Computed values

Calculations on V6SnSb [Pm-3] with MS-PBEl yield a heat of formation of -0.2 eV per atom.
With rSCAN, we obtain for Ti₂Ta₂Cr₂C₃ [No. 12] (remark: doubtful: it includes the strain energy of another functional's geometry) a heat of formation of -0.5 eV per atom.
With r2SCAN, we obtain for Hf₃Nb₃Ge₂Si [No. 189] a heat of formation of -0.5 eV per atom.
Calculations on Cd₃Mg₃Se₂Te₄ [No. 8] with r2SCAN (remark: doubtful: it includes the strain energy of another functional's geometry) yield a heat of formation of -0.9 eV per atom.
With RPA@r2SCAN, we obtain for MgNbPt₂ [No. 123] a heat of formation of -0.8 eV per atom.
With rev-vdW-DF2, we obtain for AsSb [No. 11] a heat of formation of 0.1 eV per atom.
With PET-MAD-S 1.6 (machine-learned potential), we obtain for Sc₂Ag₂Cu₂InGa [No. 115] a heat of formation of -0.3 eV per atom.
Calculations on Cs₂Na₂HfSe₄ [No. 21] with PBEsol yield a heat of formation of -1.2 eV per atom.
With vdW-DF-C09, we obtain for WTaMoCo5 [Cm] (remark: doubtful: it includes the strain energy of another functional's geometry) a heat of formation of -0.1 eV per atom.
Calculations on Rh4CuZnGa2 [P4/mmm] with rMS-RPBEl yield a heat of formation of -0.5 eV per atom.
With PBEsol, we obtain for MgSn₄Te₅ [No. 87] a heat of formation of -0.4 eV per atom.
Calculations on FePt₃ [No. 123] with OFR2 (remark: not the ground state) yield a heat of formation of -0.2 eV per atom. Experimentally, FePt3 (Pm-3m) has a formation enthalpy of -82.6 kJ/mol (give or take 0.024).
Calculations on BeAg₂SiTeSe₃ [No. 1] with PBEsol yield a heat of formation of -0.3 eV per atom.
With SevenNet-0 (machine-learned potential), we obtain for Heusler FeCo₂In a heat of formation of 0.0 eV per atom.
With PBEsol, we obtain for KCdGeO3F [P-6m2] a heat of formation of -1.5 eV per atom.
With PBEsol, we obtain for Hf6C2B [P-31m] (P-31m order with 33% unlike pairs) a heat of formation of -0.5 eV per atom.
Calculations on Ta₂MoMn [No. 225] with LDA yield a heat of formation of -0.2 eV per atom.
With mBEEF, we obtain for Tl2AlF6 [C2/m] (remark: doubtful: it includes the strain energy of another functional's geometry) a heat of formation of -2.7 eV per atom.
Calculations on Zr₄Ir₄Si₃Ge [No. 6] with TM (remark: doubtful: it includes the strain energy of another functional's geometry) yield a heat of formation of -1.2 eV per atom.
With vdW-DF2, we obtain for In₄AlP₃SbAs [No. 9] (P1-type order, 100% pairs of dissimilar atoms) (remark: doubtful: it includes the strain energy of another functional's geometry) a heat of formation of -0.2 eV per atom.
With PET-MAD-S 1.6 (machine-learned potential), we obtain for Li₆Pb₄TaNbN₈ [No. 5] a heat of formation of -0.5 eV per atom.
With PBEsol, we obtain for LiY₂RuO₆ [No. 14] a heat of formation of -2.6 eV per atom.
With r2SCAN, we obtain for Mg2Co2Si3 [C2/m] a heat of formation of -0.3 eV per atom.
With rVV10, we obtain for Au4Ag2Sn3 [C2/m] (remark: doubtful: it includes the strain energy of another functional's geometry) a heat of formation of 0.0 eV per atom.
Calculations on Rb₃NbSe₃Te [No. 9] with HSE06 yield a heat of formation of -1.2 eV per atom.
With LDA, we obtain for CuGaSeTe [No. 160] a heat of formation of -0.2 eV per atom.
Calculations on MnAl2Pb [P63/mmc] with RPA@r2SCAN (remark: doubtful: it includes the strain energy of another functional's geometry) yield a heat of formation of 0.2 eV per atom.
Calculations on Ag5CuO2Te [P4/mmm] with WC (remark: doubtful: it includes the strain energy of another functional's geometry) yield a heat of formation of 0.0 eV per atom.
With rMS-RPBEl, we obtain for Co₂Mg₃ [No. 164] (remark: doubtful) a heat of formation of 0.3 eV per atom.
With optB86b-vdW, we obtain for Cd₂HgS₂Te [No. 8] (remark: doubtful: it includes the strain energy of another functional's geometry) a heat of formation of -0.4 eV per atom.
Calculations on Si₅C₃ [No. 115] with HSE06 (remark: doubtful: it includes the strain energy of another functional's geometry) yield a heat of formation of 0.9 eV per atom.
With PBEsol, we obtain for Sb₃Al₂P₄As [No. 160] (remark: doubtful: it relaxed to a cell whose proportions differ from the given one's by over 8%) a heat of formation of 0.0 eV per atom.